Simulation summary

Compound	Space group	Case	Method	Result	observed
clinopyroxene MgGeO3	-	-	HSEsol	calculated minimum direct energy gap 4.344 eV	MgGeO3 (Pbca): optical gap = 5.68 eV (polycrystal, 295 K, diffuse reflectance)
Ni2In3	P-3m1	-	PBE	cell length a 4.432 Å; c 5.371 Å; ρ_calc 8.395 g/cm^3; mean nearest-neighbour distance 2.661 Å; smallest interatomic separation 2.659 Å	a = 4.39, c = 5.3 Å (δ', D5_13)
Ta4N5	No. 87	v_Ta⁰, cell size N_atoms = 36	LDA	average DOS within approximately ±0.4 eV of the Fermi level 0.181 states/eV per atom	-
TaMoS3Te	P3m1	neutral Ta vacancy, 24-atom cell	PBE+D3(BJ)	average outward displacement of the defect's nearest neighbors 0.046 Å; maximum atomic displacement in the host lattice 0.083 Å	-